Simulation summary

Crystal & Space group & System & Theory & Remark & Static ε_r & measured \\
\hline
monoclinic Zn3Be3TeSe5 & Cm, #8 & - & PBEsol & doubtful: it relaxed to a cell whose proportions differ from the given one's by over 8% & 9.5 & - \\
rhombohedral In2ScLaO6 & R-3, #148 & - & r2SCAN & - & 15.3 & - \\
La3CuSnSe7 & P63 & -1.2% biaxial strain in the (0001) plane & r2SCAN & - & 16.5 & - \\
monoclinic K2HOCl & P2_1/m, #11 & -1% [001] uniaxial strain & r2SCAN & - & 5.8 & - \\
rhombohedral Bi2PdCaO6 & R3, #146 & lattice fixed to that of SrPdBi2O6 & PBEsol & doubtful & 34.0 & - \\
cubic AuSrBaP & F-43m, #216 & - & PBEsol & doubtful & 39.5 & - \\
tetragonal ordered Ba0.5Sr0.5SnN2 & I-4, #82 & - & PBEsol & doubtful & 17.2 & - \\
rhombohedral NiSrF6 & R-3, #148 & lattice fixed to that of CaNiF6 & r2SCAN & - & 6.7 & - \\
monoclinic GaInS2Te & Cc, #9 & - & PBEsol & - & 9.8 & - \\
chalcopyrite zinc silicon arsenide & I-42d, #122 & - & r2SCAN & - & 12.6 & - \\
hexagonal BiTeF & P6_3mc, #186 & ε_biax = +1% in the (0001) plane & r2SCAN & - & 48.8 & - \\
tetragonal CdBeO2 & I-42d, #122 & under 3 GPa pressure & r2SCAN+D3(BJ)-ATM & - & 11.2 & - \\
Mg2PdO4 & Cmmm & - & r2SCAN+D3(BJ) & - & 8.7 & - \\
Ca4N2HBr & R-3m & - & PBEsol & - & 15.3 & - \\
Rb2CaThS4 & P2/m & - & PBEsol & - & 10.8 & - \\
orthorhombic TiSi3C4 & Pmm2, #25 & +1% (001) biaxial strain, out-of-plane dimension fixed & r2SCAN+D3(BJ)-ATM & - & 13.9 & - \\
rhombohedral AgKF6 & R-3m, #166 & under 1.5 GPa pressure & PBEsol & - & 5.4 & - \\
trigonal ordered Sc0.5Ga0.25Al0.25N & P3m1, #156 & - & PBEsol & - & 12.0 & - \\
tetragonal MgRbSb & P4/nmm, #129 & under 1.5 GPa pressure & r2SCAN & - & 10.1 & - \\
Sr5SeS3Te & Cm & - & PBEsol & - & 12.9 & - \\
monoclinic SrLiNaBr4 & Cm, #8 & - & PBEsol & - & 7.1 & - \\
tetragonal Rb2GeCl5Br & I4mm, #107 & - & PBEsol & - & 7.3 & - \\
rhombohedral BiAgCuKCl6 & R3, #146 & - & r2SCAN & - & 7.9 & - \\
HfV2O7 & Pa-3 & - & r2SCAN & - & 14.5 & - \\
K2PtS2 & Cmc21 & - & r2SCAN & - & 8.2 & - \\
GaS & Pnnm & +1% uniaxial strain along [100] & PBEsol & - & 11.2 & unstrained GaS (P63/mmc): static permittivity 8.63 (average over crystal directions) \\
BaSrO4 & Cmmm & +0.5% biaxial strain in the (100) plane & PBEsol & doubtful: two programs disagree under PBEsol & 21.9 & - \\
CsHS & P21/m & +0.5% biaxial strain in the (010) plane & PBEsol & - & 12.2 & - \\
rhombohedral ordered Zn0.25Mg0.75S0.75Se0.25 & R3m, #160 & lattice fixed to that of CdMg3S3Se & PBEsol & - & 8.3 & - \\
YIn2ScO6 & P1 & - & r2SCAN & - & 13.5 & - \\
trigonal RhLiAg2H6 & P-3m1, #164 & - & LDA & - & 12.6 & - \\
CaAl2Se4 & I422 & - & PBEsol & - & 13.9 & - \\